Q: What does HSE06@PBE give for trigermanium tetranitride in #220?
A: The computed bandgap energy is 3.33 eV.

Q: What does DFT-PBEsol give for AlScYN3 in #44?
A: The E_f is -1.58 eV per atom.

Task: estimate the DFT-PBEsol result for Hf5Co4Ni in P4/mmm (+2% biaxial strain in the (001) plane).
Answer: total magnetic moment per atom 0.00 Bohr magnetons per atom

Q: What does revPBE give for trigonal Te in P3221 (+2.4% uniaxial strain along [0001]) (remark: doubtful: the gap is so narrow that the bands may be crossed or inverted)?
A: The computed lowest direct band-gap energy E_dir is 0.061 eV.
Experimentally, unstrained Te (P3221) has a band gap of 0.33 eV.